Computed values

- F6 K1 Na1 Ni2 (space group Fm3̄m): DFT-PBE volumetric mass density 3.75 g cm⁻³, decomposition energy ΔE_d (compound minus competing phases) 29 meV per atom, cohesive energy 3.99 eV per atom
- caesium auride (space group Pm3̄m): evGW0 computed bandgap energy 2.34 eV [measured: optical gap 2.6 eV (optical absorption)]
- Cl6 Re1 Ru1 (space group Pnnm): r2SCAN+rVV10 computed bandgap energy 0.48 eV
- Gd3SiSe2 (space group Immm): r2SCAN+rVV10 net magnetic moment μ 0.00 μB per atom